[B3LYP] cubic cadmium selenide in F-43m, +1.5% [001] uniaxial strain: computed electronic band gap = 1.52 eV; vs experimental value: unstrained CdSe (sphalerite, F-43m): band gap = 1.7 eV (300 K, direct)
[DFT-PBE] ScInO3 in P63/mmc, -3% biaxial strain in the (10-10) plane: computed electronic band gap = 2.46 eV
[DFT (LDA)] Sn2HfGeO8 in Cmm2, -1.5% [100] uniaxial strain: computed electronic band gap = 2.11 eV
[DFT-PBEsol] magnesium germanium nitride in R3m, (0001) biaxial strain, ε = +0.75% (remark: doubtful: the gap is so narrow that the bands may be crossed or inverted): computed electronic band gap = 0.13 eV; vs experimental value: MgGeN2 (Pna21): band gap = 4.28 eV (film, optical transmittance)
[LAK] AlBN2 in C2/m: computed electronic band gap = 3.77 eV
[DFT-PBEsol] Y2TeO6 in R-3, at the lattice parameters of La2TeO6: computed electronic band gap = 3.78 eV
[DFT-PBE] lithium niobium oxide Li7NbO6 in R3: computed electronic band gap = 3.78 eV
[DFT-HSE06] pyrochlore yttrium hafnate in Fd-3m: computed electronic band gap = 4.94 eV
[DFT-PBE] ZrWSe2Te2 in P3m1, at the lattice parameters of WMoSe2Te2: computed electronic band gap = 0.00 eV
[RPBE] ScGa intermetallic in Pm-3m: computed electronic band gap = 0.00 eV
[DFT-HSE06] ZnBa2SeO6 in Fm-3m: computed electronic band gap = 0.77 eV
[HSE06@PBE] NaLaSn2O6 in Fm-3m, at 5 GPa: computed electronic band gap = 3.86 eV